IrCo₂Ga₃ in P4/mmm, No. 123 by GGA-PBEsol → unit-cell parameter a 2.924 Å, c-axis length 8.601 Å
Y₂TaNbO₈ in Immm, No. 71 by r²SCAN (remark: doubtful: it includes the strain energy of another functional's geometry) → enthalpy of mixing ΔH_mix from the Cmmm end members YTaO₄ and YNbO₄ -0.629 meV per atom
Ge₇Si in Pmm2, No. 25, neutral Ge vacancy defect (site 1 of 5), 32-atom supercell under +3% (100) biaxial strain ({110} of the parent cubic lattice) by GGA-PBEsol → computed energy gap between occupied and unoccupied states 0.000 eV
C, free-standing 2D crystal by r²SCAN (remark: doubtful) → work function φ 4.28 eV
InGaAl₂O₆ in Cm, No. 8 by DFT-LDA → hole conductivity effective mass (directional harmonic mean) 3.120 m₀
Zr₂TiN₃ in P3̄m1, No. 164, Hf substituting for Zr, 12.5% Hf doping by WC → electronic density of states near the Fermi level (within about 0.4 eV) 0.343 states/eV per atom
Al₂PSb in P3m1, No. 156, (112̄0) face, film 6.1 angstroms in thickness by GGA-PBEsol → average nearest-neighbour interatomic distance 2.418 Å, slab thickness between the outermost nuclei 4.907 Å, shortest interatomic contact 2.317 Å
B2 CoFe in Pm-3m, (110) surface, 12.1 Å film by GGA-PBEsol → work function φ 4.92 eV
GeSb₂Se₄ in R3m, No. 160, free-standing 2D crystal, 1L nanosheet by DFT-LDA → computed bandgap energy 0.00 eV
α-PbO, free-standing 2D crystal, 4 ML by r²SCAN → computed bandgap energy 1.86 eV [experimental value: bulk PbO (tetragonal alpha-PbO, P4/nmm): band gap = 1.9 eV (optical measurement)]
MgCr₂O₄ in I4₁/amd, No. 141 by PBEsol+U → maximum local spin moment 2.750 μ_B [experimental value: ordered moment = 1.94 μB (for Cr, neutron diffraction)]
WMoSe₄ in Pmmn, No. 59, free-standing 2D crystal, 2 ML by LAK → computed bandgap energy 1.36 eV [experimental value: Mo0.5W0.5Se2 (monolayer, P63/mmc): optical gap = 1.57 eV (monolayer, 300 K, photoluminescence)]